## IrRh2Co9 (P-62m), (0001)-plane biaxial strain: +1.5%
GGA-PBEsol results
net magnetization: 1.39 Bohr magnetons per atom

## NaLiMg2F6 (Amm2)
r²SCAN results
CBM effective mass: 0.59 m₀

## NiAs-type BaO
vdW-DF results
V/N: 21.8 Å³ per atom

## Mg2CdZnO4 (C2/m)
MACE-MPA-0 (machine-learned potential) results
V/N: 10.8 Å³ per atom

## W3GeSi5 (Cm)
PET-OMAD-S (machine-learned potential) results
V/N: 13.6 Å³ per atom

## cubic perovskite KMgF3 (Pm-3m)
PW91 results
theoretical band gap E_g: 7.00 eV

## LuTaO4 (P-4m2)
SevenNet-l3i5+D3(BJ) (machine-learned potential) results
lowest optical-branch frequency at the BZ center (negative for an imaginary mode): -138.4 cm^-1

## Zr2HfO6 (P-3m1), at 2.5 GPa
MACE-MPA-0 (machine-learned potential) results
V/N: 11.1 Å³ per atom

## TiO2-II, uniaxial strain ∥ [001]: -0.8%
PW91 results
theoretical band gap E_g: 2.63 eV
experiment: TiO2 (Pbcn): band gap = 3.18 eV (powder, nanostructure, valence-loss EELS and UV-VIS diffuse reflectance)

## HfNbSe2Te2, freestanding sheet
GGA-PBE results
E_form: -0.82 eV per atom

## GeSnO4 (P-6m2)
GGA-PBEsol results
E_form: -1.37 eV per atom

## Rb2FeSi2O6 (C2221)
PBE+U results
E_form: -2.67 eV per atom

## Ga2AlN3 (R3), (0001)-plane biaxial strain: +1.2%
GGA-PBE results
V/N: 11.6 Å³ per atom

## Sb4N3F3 (C2/m)
r²SCAN results
remark: doubtful: it includes the strain energy of another functional's geometry
E_form: -0.63 eV per atom

## HfTiGe2O8 (Immm)
B3LYP results
theoretical band gap E_g: 3.34 eV

## Y4As2O3 (P-6m2)
MACE-MPA-0+D3(BJ) (machine-learned potential) results
Hill-averaged shear modulus G_H: 20.71 GPa
E_VRH: 58.23 GPa
C11: 146.5 GPa
C12: 78.06 GPa
C13: 71.07 GPa
C33: 195.4 GPa

## In2AlSb3 (I-4m2)
GGA-PBEsol results
volumetric mass density: 5.256 g/cc
nearest-neighbor distance averaged over all atoms: 2.751 angstrom
unit cell dimension a: 4.525 angstrom
length of lattice vector c: 19.19 angstrom
average distance from the Al site to its 4 nearest neighbors: 2.696 angstrom

## Ag2TaNbO6 (R-3)
r²SCAN results
volumetric mass density: 8.025 g/cc
nearest-neighbor distance averaged over all atoms: 2.078 angstrom
unit cell dimension a: 5.519 angstrom
length of lattice vector c: 13.78 angstrom
average distance from the Ag site to its 3 nearest neighbors: 2.430 angstrom

## MnTi2SnO6 (R3), (0001)-plane biaxial strain: +1%
LDA results
net magnetization: 0.50 Bohr magnetons per atom

## CuAu-ordered GaAlAs2 (P-4m2), uniaxial strain ∥ [001]: +1%
LDA results
unit cell dimension a: 3.970 angstrom
length of lattice vector c: 5.680 angstrom
volumetric mass density: 4.573 g/cc
nearest-neighbor distance averaged over all atoms: 2.440 angstrom
minimum first-shell coordination distance d_min of Al: 2.443 angstrom
longest Al bond length in the first coordination shell: 2.443 angstrom

## PtAgSn2 (P-3m1), at the lattice parameters of PtCuSn2
PBEsol+SOC results
D(E) averaged from about 0.2 eV below to about 0.2 eV above E_F: 0.413 states/eV per atom
⟨v_F⟩: 8.144 10⁵ m/s

## Ba2TiSnO6 (Fm-3m)
GGA-PBE results
total (electronic + ionic) dielectric constant: 36.5

## AlBCO, sheet
GGA-PBEsol results
theoretical direct band gap: 2.051 eV

## half-Heusler ZrCoBi
GGA-PBE results
theoretical direct band gap: 1.700 eV